Calculated properties

1. Ca2MgV2O8 [R-3m]: HLE17 electron effective mass m* 3.06 m0
2. Mg3Cd3S5Te [Cm], As substituting for S (site 3 of 5), 1 in 15: M06-SX (remark: doubtful) total magnetic moment per cell 1 μB
3. ZrNiCuAl [F-43m], Ag substituting for Cu, 1 in 8: PBEsol lattice parameter along the a axis 6.136 Å, avg. dopant–NN distance (8 neighbors) 2.719 Å, volumetric strain based on volume per atom 1.331 %
4. SrLa2InN [P4/mmm]: r2SCAN+D3(BJ)-ATM average DOS within approximately ±0.4 eV of the Fermi level 0.493 states/eV per atom
5. ZrPtGe [Pnma], (010) surface, 7.9 Å film: HSE06 (remark: doubtful: it includes the strain energy of another functional's geometry) surface formation energy 2.2 J/m^2
6. HfYSb, (100) surface slab, about 8 Å thick (on the ordered crystal's own axes), with Sc for the outermost Y: HSE06 average DOS within approximately ±0.2 eV of the Fermi level 0.960 states/eV per atom
7. trirutile VTa2O6, Na at the vanadium position, 1 in 4: PBEsol (remark: not the ground state) total magnetic moment per cell 8 μB, largest local spin magnetic moment μ_spin 1.887 μB
8. AgLuFr2Br6 [#225], neutral H in an interstitial position, 30-atom cell: GAM (remark: doubtful: differences from other cells or methods may come from unequal k-meshes, smearings or other settings) largest local spin magnetic moment μ_spin 0.353 μB
9. Sr2N2I [#2]: r2SCAN lattice parameter along the a axis 4.270 Å, b-axis lattice constant 7.004 Å, lattice constant c 8.191 Å
10. SrCaPb [Pnma]: r2SCAN lattice parameter along the a axis 8.515 Å, b-axis lattice constant 5.209 Å, lattice constant c 9.665 Å [experiment: a = 8.509, b = 5.189, c = 9.74 Å (single crystal, single-crystal X-ray diffraction, on the paper's own axes)]
11. Zn5Cu4 [#139], Hg at the Zn position (next to 6 Cu and 6 Zn), 1 in 15: MACE-MPA-0 (machine-learned potential) energy of substitution 0.8 eV
12. Zn2Ca2Sr [#139], (100) surface, 9.8 Å film: r2SCAN+SOC average DOS within approximately ±0.2 eV of the Fermi level 0.839 states/eV per atom
13. Au3Pd2CuCa6 [#65]: PBEsol formation energy per atom -0.6 eV/atom
14. AlCuAg2Sc4 [#166]: LDA (remark: doubtful: it includes the strain energy of another functional's geometry) formation energy per atom -0.3 eV/atom
15. ZrCu2S3, neutral S vacancy defect (next to 2 Cu and 2 Zr) in a sheet, 36-atom cell: LDA calculated maximum gap around the Fermi energy 0.581 eV, calculated energy gap between occupied and unoccupied states 0.581 eV
16. ordered Mg0.4Zn0.6S [#44]: PET-OMat-S+D3(BJ) (machine-learned potential) formation energy per atom -1.1 eV/atom
17. fergusonite LaNbO4 [C2/c], Ge substituting for Nb, 1 in 4: PBEsol total magnetic moment per cell 1 μB, largest local spin magnetic moment μ_spin 0.127 μB
18. Cu3KRb2AsP [#160]: WC (remark: doubtful: it includes the strain energy of another functional's geometry) excess enthalpy over a mechanical mixture of R-3m Rb2KCu3As2 and R-3m Rb2KCu3P2 0.153 meV per atom
19. Ba2Mg2ScBi4 [C2/m]: MACE-MPA-0 (machine-learned potential) Voigt–Reuss–Hill shear modulus 16.16 GPa, E_VRH 41.97 GPa, ν (Hill average) 0.298, polycrystalline P-wave velocity 2.913 km s⁻¹, speed of sound (shear waves, polycrystal) 1.562 km s⁻¹, θ_D from the mean sound velocity 161.0 K
20. Zn5Sc4Ca [#123]: PET-OMAD-S (machine-learned potential) cell volume per atom 19 Å^3/atom
21. HgSnS2 [#2], (100) surface, 3.7 Å film: HISS calculated band gap 0.0 eV
22. ordered HfS1.6Se0.4 [#12], 2D sheet, 1 layer: HISS calculated band gap 2.2 eV [experiment: bulk HfS1.6Se0.4 (alloy, P-3m1): band gap = 1.73 eV (300 K, optical absorption edge)]
23. C15 Cr2Ti: MS0 average DOS within approximately ±0.4 eV of the Fermi level 0.626 states/eV per atom
24. CdHg2SeTe2 [C2], In substituting for Hg (next to 2 Se and 2 Te), 1 in 10: PBEsol lattice parameter along the a axis 6.412 Å, b-axis lattice constant 19.05 Å, lattice constant c 4.490 Å, avg. dopant–NN distance (4 neighbors) 2.756 Å, volumetric strain based on volume per atom 0.673 %